First-principles data

## ordered Mg0.25Zn0.75O in P3m1, (0001) in-plane biaxial strain of +3%, no out-of-plane cell relaxation
DFT (PBE) results
calculated bandgap energy: 1.02 eV
measured: Mg0.25Zn0.75O (alloy, P63mc): band gap = 3.83 eV (film, optical absorption)

## KI in P63/mmc, under 2 GPa
HSE06@PBE results
calculated bandgap energy: 4.95 eV
measured: KI (Fm-3m) at ambient pressure: optical gap = 5.8 eV (lowest absorption peak)

## Y6TaNbO14 in C2/m, +1.5% biaxial strain in the (010) plane
DFT (PBE) results
calculated bandgap energy: 2.99 eV

## Y2Al2BN5 in R3m, on the lattice of Sc2Al2BN5
vdW-DF-cx results
calculated bandgap energy: 1.43 eV

## Ga2InP3 in P3m1, (11-20) in-plane biaxial strain of -3.6%, no out-of-plane cell relaxation
HSE06@PBE results
calculated bandgap energy: 1.64 eV

## AlB2N3 in P63mc, +0.5% biaxial strain parallel to (0001)
GW (G0W0 from PBEsol) results
calculated bandgap energy: 5.34 eV

## rock-salt MgS in Fm-3m, +3.6% shear strain between [001] and [110]
GW (G0W0 from PBE) results
calculated bandgap energy: 3.93 eV

## wurtzite AlSb
HSE06@PBE results
calculated bandgap energy: 1.60 eV
measured: AlSb (F-43m): band gap = 1.6 eV

## CuAgBr2 in R-3m, using the AgCuCl2 cell parameters
GFN1-xTB (tight binding) results
calculated bandgap energy: 1.33 eV

## BC2N in P2221
GW (G0W0 from PBE) results
calculated bandgap energy: 3.54 eV
measured: BC2N (phase not stated): band gap = 2.1 eV (indirect, high-resolution EELS)

## MoS2, sheet, both in-plane lattice constants changed by +1%
r²SCAN+rVV10 results
calculated bandgap energy: 0.00 eV

## Hf3Si3N8 in P-6
DFT (PBE) results
calculated bandgap energy: 2.25 eV

## SnPbSSe in R3m, under 1 GPa
r2SCAN meta-GGA results
remark: doubtful: the gap is so narrow that the bands may be crossed or inverted
calculated bandgap energy: 0.07 eV

## Sn4S5Se3 in P3m1
r²SCAN+rVV10 results
calculated bandgap energy: 0.53 eV
measured: SnS1.25Se0.75 (alloy, P-3m1): optical gap = 1.71 eV (300 K, piezoreflectance)

## ordered CdGa1.5Al1.5 in P-4m2
DFT (PBE) results
calculated bandgap energy: 0.00 eV

## TaZrPb2O6 in P4/mmm
optB88-vdW results
calculated bandgap energy: 0.00 eV

## SnPbSr2O6 in C2/m, +3% biaxial strain parallel to (001)
HSE06@PBE results
calculated bandgap energy: 1.54 eV

## ordered ZnS0.5Te0.5 in P3m1, under 1.5 GPa
HSE06@PBE results
calculated bandgap energy: 1.05 eV
measured: ZnS0.5Te0.5 (alloy) at ambient pressure: band gap = 2.36 eV

## CoP4 in Immm
DFT (PBEsol) results
calculated bandgap energy: 0.00 eV

## Al3PAsSb in P3m1, [0001], [11-20] shear strain component = +1.5%
mBJ results
calculated bandgap energy: 1.12 eV

## Ni6PtMn in Fm-3m, +2.4% biaxial strain parallel to (111)
DFT (PBEsol) results
calculated bandgap energy: 0.00 eV

## GaCaLi in P-6m2, using the LiCaSn cell parameters
r2SCAN meta-GGA results
calculated bandgap energy: 0.00 eV

## TiNbAlC in P-6m2
RPBE results
calculated bandgap energy: 0.00 eV

## Zn5PbSTe5 in P3m1
HSEsol results
calculated bandgap energy: 0.76 eV